Crystal; Symmetry; Case; Functional; Remark; Result; measured
K5AgSe3; P-62m; -; DFT-PBEsol; -; "cell parameter a 8.809 angstrom; c-axis lattice parameter 4.779 angstrom; mass per unit volume 2.794 g/cm^3; average nearest-neighbor distance ⟨dNN⟩ 2.956 angstrom; shortest Ag–neighbor distance in the first coordination shell 2.586 angstrom; longest Ag–neighbour distance in the first coordination sphere 2.586 angstrom"; -
HfZrN2Cl2; -; two-dimensional structure; revTPSS; -; theoretical Eg^dir 2.325 eV; -
CuHV2O6; R3; -; DFT-PBEsol; -; cell volume per atom 9 Å^3/atom; -
wurtzite GaSb; -; -; PBEsol+D3; doubtful: the gap is so narrow that the bands may be crossed or inverted; theoretical Eg^dir 0.016 eV; GaSb (P63mc): band gap = 0.84 eV (nanostructure, monochromated valence EELS onset)